Task: estimate the PBEsol result for a N dopant on an O site (N(O)) (next to 2 Ti) in Ti3SiO8 (space group P-4m2) (on 1 of 16 sublattice sites).
Answer: theoretical largest energy gap near the Fermi level 2.132 eV and theoretical energy gap between occupied and unoccupied states 0.345 eV

Q: What does PBE+D3(BJ) give for a sheet of hexagonal GaTe (space group P63/mmc) (3 layers)?
A: The conduction band minimum below the vacuum level is 4.17 eV.

Q: What does PBE+D3(BJ) give for a neutral Se interstitial in CuSe (space group P4/nmm) (32-atom cell)?
A: The density of electronic states g(E) within roughly 0.4 eV on either side of the Fermi level is 0.590 states/eV per atom.

Q: What does LDA give for NiWO4 (space group P2/c)?
A: The maximum atom-resolved spin moment is 1.484 Bohr magnetons.
When NiWO4 (P2/c) is measured, the ordered moment is 2.25 μB (single crystal, for Ni, single-crystal neutron diffraction).

Q: What does PBEsol give for Al2AsP (space group P-4m2)?
A: The ω_max(Γ) of the simulation cell is 412.8 1/cm and the mixing enthalpy with respect to F-43m AlP and F-43m AlAs is 6.867 meV per atom.

Q: What does PBEsol give for the (11-20) surface of Cd2HgSeTe2 (space group P3m1) (6.7 Å thin film)?
A: The conduction band minimum below the vacuum level is 4.07 eV.

Q: What does PBEsol give for ZnSiN2 (space group R-3m)?
A: The atomic volume is 8.6 Å3/atom.

Q: What does WC give for Mg2Sn3Ge3O8 (space group Pm)?
A: The E_form is -1.55 eV per atom.

Q: What does LDA give for the (10-10) surface of ZrN (space group P63/mmc) (10.9 Å film)?
A: The density of electronic states g(E) within roughly 0.2 eV on either side of the Fermi level is 0.394 states/eV per atom.

Q: What does PET-OMAD-S (machine-learned potential) give for PtPdSi2 (space group Pmn2_1)?
A: The arithmetic mean of the Voigt and Reuss shear moduli is 64.37 GPa, the E_Hill is 171.8 GPa, the isotropic Poisson ratio (VRH) is 0.334, the longitudinal wave speed cL in a polycrystal is 5.059 km/s, the vt (polycrystal) is 2.524 km/s and the Debye temperature ΘD from the average sound velocity is 344.2 K.

Task: estimate the PBEsol result for the (10-10) surface of Mg2Pb (dimagnesium plumbide) (space group P-3m1) (8.8 Å thin film).
Answer: work function Φ 3.77 eV

Task: estimate the rVV10 result for a neutral Te interstitial (Te(i)) in Ge8S2Se3Te3 (space group Pm) (32-site supercell, all Δμ = 0 relative to the elemental phases).
Answer: defect formation energy 1.95 eV

Task: estimate the PBE result for In3Al2As2Sb3 (space group Imm2).
Answer: lowest optical phonon frequency at Γ (imaginary shown as negative) 38.34 1/cm

Q: What does PBE give for the (11-20) surface of ScInN2 (space group R-3m) (9.9 Å thin film)?
A: The IP is 4.26 eV.

Q: What does PET-OMat-S (machine-learned potential) give for Hf2ZrGa (space group Pmm2)?
A: The atomic volume is 20.8 Å3/atom.

Q: What does PBE give for Pb2ZrTiO6 (lead zirconate titanate 50/50) (space group P4mm)?
A: The E_form is -2.39 eV per atom.

Task: estimate the PBE result for a neutral O vacancy (next to 2 Si) in TiSi2O6 (space group C222) (36-atom cell, from the pure elements) (remark: doubtful: it includes the strain energy of another functional's geometry).
Answer: defect formation energy 5.08 eV

Task: estimate the r2SCAN result for the (10-10) surface of Cd2SSe (space group P6_3mc) (3.7 Å thin film).
Answer: conduction band minimum below the vacuum level 3.76 eV

Task: estimate the PBE result for the (001) surface of SrLaI4 (space group C2/c) (9.3 Å film).
Answer: γ_surf 0.28 J/m2

Q: What does MACE-MPA-0 (machine-learned potential) give for a neutral missing Mg atom (V(Mg)) in Mg2PtSi (space group P6_3/mmc) (32-site supercell, all Δμ = 0 relative to the elemental phases)?
A: The defect formation energy is -0.06 eV.

Q: What does PET-OMat-S (machine-learned potential) give for HfMoFe2Sb2 (space group R3m)?
A: The arithmetic mean of the Voigt and Reuss shear moduli is 70.21 GPa, the E_Hill is 180.4 GPa, the single-crystal elastic constant C11 is 233.1 GPa, the single-crystal elastic constant C12 is 85.40 GPa, the single-crystal elastic constant C13 is 99.29 GPa and the single-crystal elastic constant C33 is 222.9 GPa.

Q: What does r2SCAN give for the (110) surface of FeCo2Ni3 (space group P4mm) (3.5 Å thin film)?
A: The total magnetic moment per atom is 1.58 Bohr magnetons per atom.

Task: estimate the HSE06 result for the (100) surface of GaPO4 (gallium(III) phosphate) (space group I-4) (7.4 Å thin film).
Answer: IP 9.82 eV

Task: estimate the PBEsol result for a Ga dopant on a Sn site (Ga(Sn)) in SnMgO2 (space group P2_1/m) (on 1 of 8 sublattice sites).
Answer: total spin moment per cell 1 Bohr magnetons and maximum atom-resolved spin moment 0.081 Bohr magnetons